DFT results

Hg2B23P10As10Sb5 (space group P1), closely spaced dopants by r²SCANh → calculated widest DOS gap near the Fermi level EF 0.605 eV, calculated E_gap (HOMO-LUMO) 0.605 eV
Si15C (space group Cmm2) by sX-LDA → calculated widest DOS gap near the Fermi level EF 0.616 eV, calculated E_gap (HOMO-LUMO) 0.616 eV
RuSi4P4 (space group P1), Pb substituting for P (site 2 of 4), 1 in 16 by r²SCANh → calculated widest DOS gap near the Fermi level EF 0.908 eV, calculated E_gap (HOMO-LUMO) 0.505 eV, total spin moment ms of the cell 0.998 μB, largest local magnetic moment (spin contribution) 0.212 μB; vs measured: undoped RuSi4P4 (P1): optical gap = 1.9 eV (at an unstated temperature, by diffuse reflectance)
alpha-copper(II) orthovanadate (space group P-1), substitutional tantalum on the vanadium site (Ta(V)), 1-in-4 replacement by HSE06 → calculated widest DOS gap near the Fermi level EF 2.862 eV, calculated E_gap (HOMO-LUMO) 2.862 eV, total spin moment ms of the cell 6 μB, largest local magnetic moment (spin contribution) 0.760 μB; vs measured: undoped Cu3V2O8 (P-1): band gap = 2.18 eV (powder, diffuse reflectance)
Na2TiTeO6 (space group R3) by HSE06 → calculated widest DOS gap near the Fermi level EF 4.485 eV, calculated E_gap (HOMO-LUMO) 4.485 eV
Ba3Ti2PbO9 (space group Amm2), neutral O interstitial, 30-atom cell by HISS → calculated widest DOS gap near the Fermi level EF 2.895 eV, calculated E_gap (HOMO-LUMO) 2.895 eV
Sb2SeTe2 (space group Pnma), neutral selenium interstitial (Se(i)), 40-atom supercell by PBEsol → calculated widest DOS gap near the Fermi level EF 0.256 eV, calculated E_gap (HOMO-LUMO) 0.256 eV; vs measured: undoped Sb2SeTe2 (alloy, R-3m): band gap = 0.24 eV (300 K, infrared transmission)
RbAsO2 (rubidium metaarsenite) (space group Pbcm) by r2SCAN → calculated widest DOS gap near the Fermi level EF 4.277 eV, calculated E_gap (HOMO-LUMO) 4.277 eV
Mg3ZnSe4 (space group P-43m), substitutional antimony on the selenium site (Sb(Se)), 1-in-16 replacement by BLYP+D3(BJ) → calculated widest DOS gap near the Fermi level EF 1.535 eV, calculated E_gap (HOMO-LUMO) 0.000 eV
InAl4P2As3 (space group I-4m2) by DD-r²SCANH → calculated widest DOS gap near the Fermi level EF 2.185 eV, calculated E_gap (HOMO-LUMO) 2.185 eV
LiSr2Fe2N3 (space group C2/c) by B3LYP → calculated widest DOS gap near the Fermi level EF 2.034 eV, calculated E_gap (HOMO-LUMO) 2.034 eV, largest local magnetic moment (spin contribution) 2.864 μB
Re2SeTe3 (space group P-1) by PBE0 → calculated widest DOS gap near the Fermi level EF 1.545 eV, calculated E_gap (HOMO-LUMO) 1.545 eV
Nb2O5 (niobium pentoxide) (space group C2/m) by SCAN0 → calculated widest DOS gap near the Fermi level EF 5.078 eV, calculated E_gap (HOMO-LUMO) 5.078 eV; vs measured: Nb2O5 (phase not stated): band gap = 3.4 eV (approximate)
K2LiAlH6 (space group Fm-3m), Na substituting for Li, 1 in 4 by HSE06 → calculated widest DOS gap near the Fermi level EF 3.451 eV, calculated E_gap (HOMO-LUMO) 3.451 eV
2H-gallium phosphide by AK13 → calculated widest DOS gap near the Fermi level EF 2.303 eV, calculated E_gap (HOMO-LUMO) 2.303 eV; vs measured: GaP (P63mc): band gap = 2.19 eV (nanostructure, film, 10 K, photoluminescence excitation)
Bi2S2Se, neutral Se vacancy in a sheet, 35-atom cell by PBEsol (remark: doubtful) → calculated widest DOS gap near the Fermi level EF 0.677 eV
antiferrodistortive strontium titanate, substitutional barium on the strontium site (Ba(Sr)), 1-in-8 replacement by r2SCAN → calculated widest DOS gap near the Fermi level EF 2.252 eV, calculated E_gap (HOMO-LUMO) 2.252 eV; vs measured: undoped SrTiO3 (I4/mcm): band gap = 3.2 eV (single crystal, 4.2 K, spectroscopic ellipsometry)
K2NiF4-type dicalcium silicate by PBE0 → calculated widest DOS gap near the Fermi level EF 6.898 eV, calculated E_gap (HOMO-LUMO) 6.898 eV
Sc3In2Al3N8 (space group P2/m), neutral vacancy on the nitrogen sublattice (V(N)) (site 1 of 3), 32-atom supercell by r2SCAN → calculated widest DOS gap near the Fermi level EF 1.039 eV, calculated E_gap (HOMO-LUMO) 0.000 eV
In2TeS (space group Pmn21) by WC → calculated widest DOS gap near the Fermi level EF 0.539 eV, calculated E_gap (HOMO-LUMO) 0.539 eV
Zn5S2SeTe2 (space group R3m), neutral vacancy on the zinc sublattice (V(Zn)) (next to 3 S and 1 Se), 40-atom supercell by MS-PBEl → calculated widest DOS gap near the Fermi level EF 1.449 eV, calculated E_gap (HOMO-LUMO) 0.000 eV
CsNaHgTe2 (space group C2/m) by r2SCAN → calculated widest DOS gap near the Fermi level EF 2.010 eV, calculated E_gap (HOMO-LUMO) 2.010 eV
stannite CuZn2InS4, substitutional gallium on the zinc site (Ga(Zn)), 1-in-8 replacement by r²SCAN+D3(BJ)-ATM+SOC → calculated widest DOS gap near the Fermi level EF 1.003 eV, calculated E_gap (HOMO-LUMO) 0.000 eV
In2STe2 (space group Fdd2), neutral neon interstitial (Ne(i)), 30-atom supercell by DSH → calculated widest DOS gap near the Fermi level EF 2.427 eV, calculated E_gap (HOMO-LUMO) 2.427 eV
Sc2S3 (scandium(III) sulfide) (space group Fddd), substitutional gallium on the scandium site (Ga(Sc)) (site 2 of 2), 1-in-16 replacement by HSE06 → calculated widest DOS gap near the Fermi level EF 1.813 eV, calculated E_gap (HOMO-LUMO) 1.813 eV; vs measured: undoped Sc2S3 (Fddd): band gap = 2.53 eV (powder, diffuse reflection spectroscopy)
TiSi4C5 (space group Cm), P substituting for C (site 3 of 5), 10% P by r2SCAN → calculated widest DOS gap near the Fermi level EF 1.467 eV, calculated E_gap (HOMO-LUMO) 0.000 eV
LaInO3 (lanthanum indate) (space group P63/mmc) by evGW@r²SCAN → calculated widest DOS gap near the Fermi level EF 4.065 eV, calculated E_gap (HOMO-LUMO) 4.065 eV
Ga3N2P (space group R3), neutral oxygen interstitial (O(i)), 24-atom supercell by HSE06 → calculated widest DOS gap near the Fermi level EF 1.458 eV, calculated E_gap (HOMO-LUMO) 1.458 eV
K4H3Cl (space group Cmmm), substitutional sulfur on the chlorine site (S(Cl)), 1-in-8 replacement by HSE06 → calculated widest DOS gap near the Fermi level EF 3.627 eV, calculated E_gap (HOMO-LUMO) 1.034 eV, total spin moment ms of the cell 1 μB
chalcopyrite zinc silicon arsenide, substitutional vanadium on the silicon site, 1-in-8 replacement by HSE06 (remark: doubtful) → calculated widest DOS gap near the Fermi level EF 0.829 eV; vs measured: undoped ZnSiAs2 (chalcopyrite, I-42d): band gap = 1.7 eV (298 K)
Mg2CdHgSe4 (space group I-42m) by r²SCAN+rVV10 → calculated widest DOS gap near the Fermi level EF 1.501 eV, calculated E_gap (HOMO-LUMO) 1.501 eV
popovite (Cu5As2O10), neutral vacancy on the copper sublattice (V(Cu)) (site 3 of 3), 34-atom supercell by HSE06 → calculated widest DOS gap near the Fermi level EF 1.694 eV, calculated E_gap (HOMO-LUMO) 1.694 eV, total spin moment ms of the cell 7 μB, largest local magnetic moment (spin contribution) 0.777 μB